monoclinic Sn2GeCSi8 (Cm)
functional: PET-OMat-S (machine-learned potential)
volume: 22.3 Å³ per atom

cubic ordered Al0.75In0.25P (P-43m)
functional: GFN1-xTB (tight binding)
volume: 22.6 Å³ per atom

monoclinic TiSnS4 (C2/m)
functional: PBE+D3(BJ)
volume: 20.5 Å³ per atom

monoclinic Hg2GeSe4 (C2)
functional: PET-OMat-S (machine-learned potential)
volume: 28.3 Å³ per atom
experiment: Hg2GeSe4 (I-4): volume 25.93 Å³/atom (diffraction)

tetragonal CrMnTe2 (P4/mmm)
functional: PBE
volume: 23.4 Å³ per atom

tetragonal LiSbSe2 (I4_1/amd)
functional: PBEsol
volume: 22.4 Å³ per atom

monoclinic Pd2Pt2GeSi3 (Pm)
functional: PBEsol
volume: 15.0 Å³ per atom

rhombohedral ordered GaP0.25As0.75 (R3m)
functional: SevenNet-l3i5 (machine-learned potential)
volume: 22.9 Å³ per atom

monoclinic ScSbSeTe2 (Cm)
functional: PBE+D3(BJ)
volume: 26.6 Å³ per atom

zincblende GeC
functional: GFN1-xTB (tight binding)
volume: 12.4 Å³ per atom

monoclinic SnWO5 (Cm)
functional: SevenNet-l3i5 (machine-learned potential)
volume: 13.4 Å³ per atom

monoclinic Cs2LiSbI5Br (Pm)
functional: PET-OMat-S (machine-learned potential)
volume: 46.0 Å³ per atom

cubic TeSe3 (Im-3m)
functional: PET-OMAD-S (machine-learned potential)
volume: 23.9 Å³ per atom

antifluorite Li2S (Fm-3m)
functional: r2SCAN
volume: 15.4 Å³ per atom
experiment: volume 15.62 Å³/atom (diffraction)

Li2BiNbO6 (C2/m)
functional: PBEsol
volume: 12.8 Å³ per atom

tetragonal ZrGeO4 (I-4m2)
functional: rigid-ion Morse (force field)
remark: doubtful: it relaxed to a cell whose proportions differ from the given one's by over 8%
volume: 12.3 Å³ per atom
experiment: ZrGeO4 (I41/a): volume 10.41 Å³/atom (diffraction)

wurtzite CdS
functional: r2SCAN
volume: 25.5 Å³ per atom
experiment: volume 25.12 Å³/atom (diffraction)

TaNbN (P31m)
functional: PET-MAD-S 1.6 (machine-learned potential)
volume: 13.4 Å³ per atom

RuIr (P4/mmm)
functional: SevenNet-l3i5 (machine-learned potential)
volume: 14.3 Å³ per atom

Cd4SSeTe2 (Pmm2)
functional: PBEsol
volume: 29.9 Å³ per atom

monoclinic MgAg2SiTe4 (C2)
functional: LDA
volume: 29.6 Å³ per atom

triclinic Se8S (P1)
functional: PBE+D3(BJ)
volume: 24.0 Å³ per atom

tetragonal AlIn2Ga2P5 (I-4m2)
functional: PBE
volume: 23.0 Å³ per atom

B1 GdN
functional: PBE
volume: 15.5 Å³ per atom
experiment: volume 15.62 Å³/atom (diffraction)